DFT results

Within r2SCAN+rVV10, MnCl3 in C2/m is found to have a heat of formation of -1.41 eV/atom.

YTi2Ga4 in I4/mmm was studied in DFT-PBE, where its V/N equals 17.9 Å³ per atom. Measurements on YTi2Ga4 (I4/mmm) find a volume of 17.65 Å³/atom (diffraction).

NaCuTe in Pnma was studied in r2SCAN+rVV10, where its K0 equals 48 GPa.

Within DFT-r2SCAN, Cs3As3P4 in Cm is found to have a V/N of 38.4 Å³ per atom.

Within DFT-r2SCAN, Mg3CuAu2Al3 in P-62m is found to have a shear modulus G of 23 GPa and a modulus of elasticity in tension of 64 GPa.

Within PET-MAD, in a cluster expansion on structures that the potential relaxed and DFT didn't, LiAlSiO4 in I-4 (pair: Al Si) is found to have an order–disorder temperature TOD from a cluster expansion (CE) of ML-potential energies of 3205 K, an antisite concentration at 1000 K from a cluster expansion fitted to a machine-learned potential of 0.0 % and an ordering energy ΔE_ord (CE trained on ML potential energies) of 66 meV atom⁻¹.

PbSnF8 in C2/m was studied in DFT-r2SCAN, where its F2 release energy equals 1.67 eV per molecule and its first-step weight loss due to F2 release equals 4.0 %.

ordered Rb0.5Li0.5SbO3 in P-1 was studied in r2SCAN+rVV10, where its magnetic moment per atom equals 0.00 Bohr magnetons per atom.

Within r2SCAN+U, CrF3 in P4_2/mnm is found to have a heat of formation of -3.01 eV/atom. In the lab, CrF3 (R-3c) shows a formation enthalpy of -277 kcal/mol (298 K).

Within DFT-r2SCAN, TlMgVO4 in R3 is found to have a volumetric mass density of 4.46 g cm⁻³, an energy above the convex hull of competing phases of 40 meV atom⁻¹ and an atomization energy per atom of 5.19 eV/atom.

Si2ON2 in I4/m was studied in DD-r2SCANH, where its smallest vertical gap relative to the band gap Eg, both from DD-r2SCANH equals 0.00 eV.

Sr2ZrSiO6 in Fm-3m was studied in DFT-r2SCAN, where its heat of formation equals -3.36 eV/atom.

Within r2SCAN+rVV10, CaInBr3 in Cmcm is found to have a magnetic moment per atom of 0.00 Bohr magnetons per atom.

LiNiCrO3 in C2/m was studied in r2SCAN+U, where its heat of formation equals -2.00 eV/atom.

CrMnB8 in P2_12_12 was studied in DFT-PBE, where its magnetic moment per atom equals 0.00 Bohr magnetons per atom.

KAuTe2 in P4/mbm was studied in r2SCAN+rVV10, where its magnetic moment per atom equals 0.00 Bohr magnetons per atom.

Within r2SCAN+rVV10, Na3Ga2Bi3 in Cmcm is found to have a magnetic moment per atom of 0.00 Bohr magnetons per atom.

V(OH)2 in P-3m1 was studied in DFT-r2SCAN, where its maximum local magnetic moment equals 2.23 μ_B, its magnetisation μ0M equals 0.00 T and its E(lowest non-FM order) − E(FM) equals -69 meV per magnetic atom.

Within r2SCAN+rVV10, NpOF2 in P6_3/mmc is found to have a magnetic moment per atom of 0.00 Bohr magnetons per atom.

TiCu2 in I4/mmm was studied in DFT-PBEsol, where its heat of formation equals -0.11 eV/atom.

K2NiPdF6 in P4/mmm was studied in r2SCAN+U, where its volumetric mass density equals 4.16 g cm⁻³ and its energy above the convex hull of competing phases equals 11 meV atom⁻¹.

NdBi2O4Cl in P4/mmm was studied in DFT-PBE (remark: 4f moments left out), where its magnetic moment per atom equals 0.00 Bohr magnetons per atom.

K2ICl2 in I4/m was studied in DFT-r2SCAN, where its magnetic moment per atom equals 0.00 Bohr magnetons per atom.

Ti2GaN MAX phase was studied in DFT-PBE, where its shear modulus G equals 109 GPa and its modulus of elasticity in tension equals 266 GPa.